HSE06+D3(BJ) predicts that Zr4Te3Se (space group I4mm, no. 107) has a DOS near EF (about ±0.4 eV) of 0.405 states/eV per atom, a largest normal-mode wavenumber at the simulation cell's Brillouin-zone center of 238.9 cm^-1 and a mixing energy relative to ZrTe and ZrSe in the P4/nmm structure of 20.92 meV per atom.
BEEF-vdW predicts that Hf2ZrSnSe8 (space group C2/m, no. 12) has a DOS near EF (about ±0.4 eV) of 0.206 states/eV per atom.
vdW-DF-cx predicts that In7P4Sb3 (space group R3m, no. 160) (remark: doubtful: it includes the strain energy of another functional's geometry) has a formation energy of -0.06 eV per atom.
HSE12s gives Nb4TeS (space group Imma, no. 74) a calculated band gap of 0.00 eV.
vdW-DF-C09 predicts that MnPt5 (space group Cmmm, no. 65) has a total magnetic moment per atom of 0.75 Bohr magnetons per atom.
r2SCAN predicts that LaAuS3 (space group P21/m) has a density ρ of 5.690 g/cm^3, a mean nearest-neighbour distance of 2.481 Å, an a-axis lattice constant of 4.444 Å, a unit-cell parameter b of 7.647 Å, a cell parameter along the c axis of 7.634 Å and a cell angle beta (conventional cell) of 103.6 deg.
LDA predicts that thallium gallium ditelluride (space group P3m1, no. 156) (remark: doubtful: it includes the strain energy of another functional's geometry) has a formation energy of -0.14 eV per atom.
LDA gives zincblende magnesium selenide (space group F-43m, no. 216) a Hill-averaged shear modulus GH of 15.57 GPa, a Young's modulus (Voigt–Reuss–Hill average) of 42.41 GPa, an elastic tensor component C11 of 62.51 GPa, an elastic tensor component C12 of 45.38 GPa and an elastic tensor component C44 of 23.23 GPa.
PBEsol gives NiMoO3 (space group R-3) (-1% biaxial strain in the (0001) plane) a calculated band gap of 0.00 eV.
HSE06 predicts that Cd2SSe (space group I4_1/amd, no. 141) ((001) biaxial strain, ε = +1.5%) has a calculated band gap of 0.57 eV.
PBEsol predicts that Ba3ZnO (space group Pm-3m, no. 221) (using the Ca3ZnO cell parameters) (remark: without LO-TO splitting) has a highest optical phonon frequency at Γ of 379 cm^-1.
PBEsol gives BaEu4Y (space group P4/mmm, no. 123) a DOS near EF (about ±0.2 eV) of 1.704 states/eV per atom, a spin polarization near EF of 26.61 % and a highest spin moment of any atom of 7.274 Bohr magnetons.
PBEsol gives Ti4C3Si (space group Pmm2, no. 25) a DOS near EF (about ±0.2 eV) of 0.479 states/eV per atom.
LDA predicts that LiTaIrGa (space group F-43m, no. 216) has an average volume per atom of 13.8 Å3/atom.
BEEF-vdW gives LuCuAl (space group P63/mmc) a DOS near EF (about ±0.2 eV) of 0.586 states/eV per atom.
PBEsol predicts that Pb2Zn3CdO6 (space group C2, no. 5) has a formation energy of -1.14 eV per atom.
rSCAN predicts that YAgGa (space group P-6m2, no. 187) has a DOS near EF (about ±0.4 eV) of 0.442 states/eV per atom.
LDA predicts that Pt4AgTiCu4 (space group Pmmm, no. 47) (pressurized to 5 GPa) has a DOS near EF (about ±0.2 eV) of 0.505 states/eV per atom.
r²SCAN+D3(BJ) gives Zn2SeTe (space group P-4m2, no. 115) (uniaxially strained by +0.5% along [001]) an average volume per atom of 25.2 Å3/atom.
PBEsol predicts that Sc2CoAg (space group P4/mmm, no. 123) has a DOS near EF (about ±0.2 eV) of 0.707 states/eV per atom, a Fermi-surface average of vF of 3.941 10⁵ m/s, a spin polarization near EF of 2.32 % and a highest spin moment of any atom of 0.548 Bohr magnetons.
rVV10 predicts that WMoS3Se (space group Cm, no. 8) has an average volume per atom of 19.3 Å3/atom.
PBEsol predicts that MgAu2ZnAl (space group P3m1, no. 156) has an average volume per atom of 17.8 Å3/atom.
r²SCAN+D3(BJ) predicts that TaTiGeSi3 (space group C2, no. 5) has a DOS near EF (about ±0.2 eV) of 0.237 states/eV per atom.
MACE-MPA-0 (machine-learned potential) gives NiAs-type scandium monotelluride (space group P6_3/mmc, no. 194) ((11-20) biaxial strain, ε = -2%) a frequency of the lowest Γ-point optical mode (negative values denote imaginary frequencies) of 116.0 cm^-1.
r2SCAN gives Nb4AsP3 (space group C2, no. 5) ((001) biaxial strain, ε = -1.5%) (remark: without LO-TO splitting) a highest optical phonon frequency at Γ of 411 cm^-1.
r2SCAN gives monoclinic BaCO3 (space group P21/m) an average volume per atom of 15.7 Å3/atom. When BaCO3 (Pnma) is measured, the volume is 15.22 Å³/atom (diffraction).
MACE-MPA-0 (machine-learned potential) predicts that KCd4Sb3 (space group P4/mmm, no. 123) has an elastic tensor component C44 of 0.36 GPa, a Poisson's ratio (Hill) of 0.439, a vL (polycrystal) of 2.108 km/s, a polycrystalline transverse sound velocity of 0.694 km/s and a Debye temperature ΘD from the average sound velocity of 74.19 K.
PBEsol gives NbAuAl2 (space group P4/mmm, no. 123) an incompressibility of 151 GPa.
LAK gives SrBeSbH (space group P3m1, no. 156) a directionally averaged hole effective mass (harmonic mean) of 0.329 m_e.
r2SCAN predicts that Na5BrI4 (space group I4/mmm, no. 139) has a frequency of the lowest Γ-point optical mode (negative values denote imaginary frequencies) of 27.81 cm^-1, a direction-averaged optical dielectric constant of 3.072, an isotropically averaged refractive index n(λ → ∞) of 1.753 and an optical birefringence (extraordinary minus ordinary) of -0.005.
r2SCAN predicts that Ga3AlN4 (space group Amm2, no. 38) (uniaxially strained by +1.5% along [001]) has an E_strain of 1.337 meV per atom and a stress along the uniaxial loading direction (positive for tension) of 2.741 GPa.
PET-OMAD-S (machine-learned potential) predicts that PtPd2Cd (space group P4/mmm, no. 123) has an incompressibility of 174 GPa.